Simulation summary

Crystal; Symmetry; System; Functional; Result; measured
Ag1 F3; C222₁, orthorhombic; non-spin-polarized; r²SCAN; "density 4.88 g/cm³; cohesive energy 2.51 eV/atom"; -
Br1 Cl1 Co1; Pmn2₁, orthorhombic; -; r²SCAN; "largest altermagnetic splitting 0.31 eV; mean altermagnetic splitting 0.047 eV; lead of the best altermagnetic order over the best other 11.5 meV per magnetic atom"; -
Co1 K2 O2; P2₁/c, monoclinic; -; r²SCAN; magnetic moment 0.00 μB/atom; -
Co1 F1 Li1 O4 S1; P1̄, triclinic; -; r²SCAN+U; "swelling with the Li, against the emptied crystal 7.0 %; mean voltage for removing all the Li 4.84 V; mean binding energy of the Li 4.84 eV per atom; energy above rivals with all the Li removed 34 meV per atom; energy above rivals once emptied of Li 34 meV per atom"; -
ScNiSi2; Cmcm; -; r²SCAN; "density 4.51 g/cm³; energy above competing phases -11 meV/atom; cohesive energy 5.28 eV/atom; states at Fermi level 0.36 per eV per atom"; -
Pt2SBr2; I-4m2; -; HSE06+D3; "largest atomic moment 0.20 μB; magnetisation 0.10 T"; -
Cr1 O3; Ama2, orthorhombic; -; r²SCAN; formation energy -1.64 eV/atom; formation enthalpy -1.518 eV/atom (298 K)
Ba2TaIrSe6; P-3m1; -; r²SCAN; "density 7.01 g/cm³; energy above competing phases 56 meV/atom; cohesive energy 4.79 eV/atom"; -
O2 Te1; P3̄, trigonal; -; HSE06; theoretical least direct gap 1.61 eV; O2 Te1 (alpha-O2 Te1 (paratellurite), P41212): smallest direct gap 3.79 eV (powder, diffuse reflectance spectroscopy)
perovskite LaRhO₃; -; -; r²SCAN; "density 7.68 g/cm³; energy above competing phases -70 meV/atom; cohesive energy 5.97 eV/atom"; density 7.866 g/cm³ (perovskite, from unit-cell volume)
NbNiAs2; Pnma; -; PBE; "density 7.99 g/cm³; energy above competing phases -13 meV/atom; cohesive energy 4.92 eV/atom; states at Fermi level 0.42 per eV per atom"; -
Al1 F7 Sc1 Tl1; P1̄, triclinic; non-spin-polarized; r²SCAN+rVV10; theoretical least direct gap 5.05 eV; -
Cs4 Fe1 S5; P1̄, triclinic; -; r²SCAN+rVV10; magnetic moment 0.00 μB/atom; -
orthorhombic Sr₂ScGaO₅; -; -; r²SCAN; "density 4.82 g/cm³; energy above competing phases -29 meV/atom; cohesive energy 5.82 eV/atom"; -
La1 O6 Sb1 Ti1; P312, trigonal; -; HSE06; volume 13.5 Å³/atom; -
Ge2 Li1 Na3 O6; C2/m, monoclinic; -; a learned potential, on a structure that the potential relaxed and DFT didn't; "volume by a learned potential, on a structure that it relaxed and DFT didn't 9.69 Å³ per atom; formation energy by a learned potential, on a structure that it relaxed and DFT didn't -2.090 eV per atom; energy above rivals by a learned potential, on a structure that it relaxed and DFT didn't 36 meV per atom"; -
GaAl3O6; R-3; -; r²SCAN; volume 8.8 Å³/atom; -
Ag1 K1 Se1; P4/nmm, tetragonal; -; PBE; volume 26.9 Å³/atom; volume 25.84 Å³/atom (diffraction)
Ba4 Fe3 Nb1 O12; R3̄m, rhombohedral; -; r²SCAN+U; density 6.11 g/cm³; -
BeHF; I-4m2; -; r²SCAN; volume 10.9 Å³/atom; -
Pb2MgF6; Imm2; -; HSE06; formation energy -2.81 eV/atom; -
Al2 O6 Ti1 V1; R3̄, rhombohedral; -; r²SCAN; "largest atomic moment 1.77 μB; magnetisation 0.00 T; lead of parallel spins over the best other order -334 meV per magnetic atom"; -
Ga2 Ni2 S5; P3̄m1, trigonal; -; r²SCAN; theoretical least direct gap 1.51 eV; -
Cr3F7; P21/m; -; r²SCAN+U; formation energy -2.81 eV/atom; -